First-principles data

AlScO3 (space group C2/c, monoclinic) (pressure: 12 GPa) was studied in SevenNet-l3i5 (machine-learned potential), where its cell volume per atom equals 9.2 Å³/atom. When AlScO3 (Pnma) at ambient pressure is measured, the volume is 9.30 Å³/atom (293 K, diffraction).
Hf2CN (space group P4/mmm, tetragonal) was studied in DFT (r2SCAN), where its cell volume per atom equals 11.9 Å³/atom.
Within PBE+D3(BJ), SbGaSeTe2 (space group R3m) is found to have a cell volume per atom of 27.0 Å³/atom.
Ni2MgRb3F9 (space group P63/mmc, hexagonal) was studied in PBE+U, where its cell volume per atom equals 14.6 Å³/atom.
CuAl (space group P-6m2, hexagonal) ([1-100] axis strained uniaxially by +2%) was studied in DFT-PBEsol, where its cell volume per atom equals 13.4 Å³/atom. Experimentally, unstrained CuAl (C2/m) has a volume of 14.03 Å³/atom (diffraction).
Within DFT (r2SCAN), ZrCo6Ge3Si3 (space group P-6m2) is found to have a cell volume per atom of 12.4 Å³/atom.
AlB2-type YB2 (+2.4% (0001) biaxial strain) was studied in DFT-PBEsol, where its cell volume per atom equals 12.3 Å³/atom. In experiments on unstrained YB2 (P6/mmm), the volume is 11.98 Å³/atom (diffraction).
MgZn2O3 (space group P63mc) (+3% biaxial strain in the (10-10) plane) was studied in CHGNet 0.3.0 (machine-learned potential), where its cell volume per atom equals 12.7 Å³/atom.
Within DFT-PBEsol, ZnHgSTe (space group Pmm2) is found to have a cell volume per atom of 26.4 Å³/atom.
AlCuIr (space group Pmmm, orthorhombic) was studied in MACE-MPA-0 (machine-learned potential), where its cell volume per atom equals 16.5 Å³/atom.
Within PET-OMat-S (machine-learned potential), B-phase VO2 is found to have a cell volume per atom of 12.0 Å³/atom. Measurements on it find a volume of 11.42 Å³/atom (diffraction).
B2 TiPt (space group Pm-3m, cubic) was studied in MACE-MPA-0 (machine-learned potential), where its cell volume per atom equals 16.1 Å³/atom. In the lab, it shows a volume of 16.26 Å³/atom (diffraction).
Within DFT-PBEsol, CeTe (space group Fm-3m) is found to have a cell volume per atom of 30.3 Å³/atom. In the lab, it shows a volume of 31.95 Å³/atom (diffraction).
beta-MnB was studied in DFT-PBEsol, where its cell volume per atom equals 8.1 Å³/atom. When it is measured, the volume is 8.59 Å³/atom (300 K, diffraction).
AlYN2 (space group P4/mmm, tetragonal) was studied in LAK, where its cell volume per atom equals 12.3 Å³/atom.
ZnPbCs2Br6 (space group Pmm2, orthorhombic) (pressure: 2 GPa) was studied in BLYP+D3, where its cell volume per atom equals 36.1 Å³/atom.